Within rVV10, a 2D sheet of ordered HfS0.5Se1.5 in Pmn21 (layer number N = 1) is found to have a theoretical energy gap of 0.66 eV. As measured, bulk HfS0.5Se1.5 (alloy, P-3m1) has a band gap of 1.35 eV (300 K, optical absorption edge).